Simulation summary

LAK gives NbTi2S6 [P-3m1] (at 3 GPa) a D(E) averaged from about 0.2 eV below to about 0.2 eV above E_F of 0.316 states/eV per atom.
DFT-PBEsol gives SnAl2 [P-3m1] a D(E) averaged from about 0.2 eV below to about 0.2 eV above E_F of 0.486 states/eV per atom and an average v_F of 13.42 10⁵ m/s.
DFT-PBEsol gives W5Mo [Cmmm] a D(E) averaged from about 0.2 eV below to about 0.2 eV above E_F of 0.503 states/eV per atom.
DFT-PBEsol gives Mo6W [Fmmm] (under biaxial strain of -3% in the (010) plane, other dimensions fixed) a D(E) averaged from about 0.2 eV below to about 0.2 eV above E_F of 0.552 states/eV per atom, a strain energy E_s of 62.99 meV/atom and a mean in-plane normal stress in the tension-positive convention of -23.14 GPa.
DFT-r2SCAN predicts that CoAl [Pm-3m] (with the lattice vectors of HfCo) has a D(E) averaged from about 0.2 eV below to about 0.2 eV above E_F of 1.005 states/eV per atom, an average v_F of 3.427 10⁵ m/s, a spin polarisation in the vicinity of the Fermi level of -67.11 % and a largest local magnetic moment (spin contribution) of 1.363 μB.
optB86b-vdW gives ZnAg [Pm-3m] (with the lattice vectors of MnZn) a D(E) averaged from about 0.2 eV below to about 0.2 eV above E_F of 0.217 states/eV per atom and an average v_F of 15.33 10⁵ m/s.
AM05 gives Hf2TaN3 [P-6m2] a D(E) averaged from about 0.2 eV below to about 0.2 eV above E_F of 0.567 states/eV per atom.
DFT-PBEsol gives CoSi [F-43m] a D(E) averaged from about 0.2 eV below to about 0.2 eV above E_F of 0.490 states/eV per atom, an average v_F of 5.854 10⁵ m/s and a total energy with respect to the P213 structure of 1119 meV/atom.
DFT-r2SCAN gives TiFeO3 [R3c] (at 5 GPa) (remark: doubtful) a D(E) averaged from about 0.2 eV below to about 0.2 eV above E_F of 0.133 states/eV per atom and a spin polarisation in the vicinity of the Fermi level of -100 %.
Measurements on SrRuO3 (Pnma) find an ordered moment of 1.4 μB (for Ru, at a low temperature, by neutron diffraction, on a powder). DFT-PBEsol gives SrRuO3 [Pm-3m] (on the lattice of SrHfO3) a D(E) averaged from about 0.2 eV below to about 0.2 eV above E_F of 0.382 states/eV per atom, a spin polarisation in the vicinity of the Fermi level of -17.29 % and a largest local magnetic moment (spin contribution) of 1.713 μB.
DFT-PBE gives Ag2InTaO5 [P4mm] a D(E) averaged from about 0.2 eV below to about 0.2 eV above E_F of 0.056 states/eV per atom.
PBE+D3(BJ) predicts that ReSTe [P-6m2] (under 6 GPa) has a D(E) averaged from about 0.2 eV below to about 0.2 eV above E_F of 0.725 states/eV per atom and a spin polarisation in the vicinity of the Fermi level of 15.16 %.
DFT-PBEsol predicts that Al4Cd [R-3m] (uniaxial strain ∥ [11-20]: +1%) (remark: doubtful) has a D(E) averaged from about 0.2 eV below to about 0.2 eV above E_F of 0.429 states/eV per atom.
DFT-PBE gives VO2(R) a D(E) averaged from about 0.2 eV below to about 0.2 eV above E_F of 0.516 states/eV per atom, a spin polarisation in the vicinity of the Fermi level of 97.97 % and a largest local magnetic moment (spin contribution) of 1.034 μB.
DFT-PBE predicts that W2ZrN3 [I4/mmm] (with the lattice vectors of ZrTi2N3) has a D(E) averaged from about 0.2 eV below to about 0.2 eV above E_F of 0.507 states/eV per atom.
rVV10 predicts that PtSnSe4 [P-3m1] (under biaxial strain of +1.5% in the (0001) plane, other dimensions fixed) has a D(E) averaged from about 0.2 eV below to about 0.2 eV above E_F of 0.204 states/eV per atom, a strain energy E_s of 5.257 meV/atom and a mean in-plane normal stress in the tension-positive convention of 2.262 GPa.
DFT-PBEsol predicts that Al2NiRu [P4/mmm] ([100], [001] shear strain component = +4.5%) has a D(E) averaged from about 0.2 eV below to about 0.2 eV above E_F of 0.350 states/eV per atom, an average v_F of 5.280 10⁵ m/s, a strain energy E_s of 9.150 meV/atom and a shearing stress of 5.173 GPa.
AM05 gives Al5Cu [Amm2] a D(E) averaged from about 0.2 eV below to about 0.2 eV above E_F of 0.400 states/eV per atom.
DFT-PBE gives Co6ZnGeC2 [P4/mmm] a D(E) averaged from about 0.2 eV below to about 0.2 eV above E_F of 0.572 states/eV per atom.
TPSS predicts that CaSi [Fm-3m] has a D(E) averaged from about 0.2 eV below to about 0.2 eV above E_F of 1.918 states/eV per atom and an average v_F of 3.052 10⁵ m/s.
revTPSS predicts that LiAgSn2 [P-3m1] has a D(E) averaged from about 0.2 eV below to about 0.2 eV above E_F of 0.380 states/eV per atom and an average v_F of 9.496 10⁵ m/s.
DFT-PBEsol gives AgTa [P4/nmm] a D(E) averaged from about 0.2 eV below to about 0.2 eV above E_F of 0.807 states/eV per atom and an average v_F of 4.197 10⁵ m/s.
DFT-PBEsol gives Al5PtW2 [P4/mmm] a D(E) averaged from about 0.2 eV below to about 0.2 eV above E_F of 0.520 states/eV per atom.
PW91 predicts that MnCo3PbGa3 [R3] (+2% biaxial strain in the (0001) plane) has a D(E) averaged from about 0.2 eV below to about 0.2 eV above E_F of 0.553 states/eV per atom, a spin polarisation in the vicinity of the Fermi level of -16.24 % and a largest local magnetic moment (spin contribution) of 3.099 μB.